Computed values

| formula | space group | theory | bulk modulus [GPa] | observed |
|---|---|---|---|---|
| Ca1 F2 | Fm-3m, cubic | PBEsol | 87 | bulk modulus = 82.71 GPa (single crystal) |
| rock-salt NaCl | Fm-3m | optB86b-vdW | 27 | bulk modulus = 24.3 GPa |
| wakefieldite (CeVO4) | - | HSE06+D3 | 127 | bulk modulus = 125 GPa (zircon, powder, 300 K, high-pressure synchrotron XRD) |
| cubic perovskite SrGeO3 | - | PBEsol | 180 | bulk modulus = 203 GPa (powder, synchrotron X-ray diffraction at 22-55 GPa) |
| CsCl-type CoAl | - | revPBE+D3 | 202 | bulk modulus = 162 GPa |
| Co1 P1 | Pnma, orthorhombic | r²SCAN | 200 | - |
| Bi4 Ge3 O12 | I-43d, cubic | r²SCAN+D3 | 62 | - |
| Be | P63/mmc | PET-MAD, Reuss's bound at 300 K, on a structure that the potential relaxed and DFT didn't | 114 | bulk modulus = 115.7 GPa (hexagonal, single crystal, 200 K, Reuss value from single-crystal elastic constants) |
| rutile FeF2 | - | rev-vdW-DF2 | 102 | bulk modulus = 103.7 GPa (298 K, from measured elastic constants) |
| As2 In2 Sr1 | P6_3/mmc, hexagonal | PBE0 | 51 | - |
| dolomite CaMg(CO3)2 | R-3 | HSEsol, Reuss's bound, as under hydrostatic pressure | 96 | bulk modulus = 94.9 GPa (dolomite, isotropic polycrystal average) |
| orthorhombic ZnSb | Pbca | optB86b-vdW | 51 | bulk modulus = 54.8 GPa (roughly, at 300 K, from ultrasonic elastic constants) |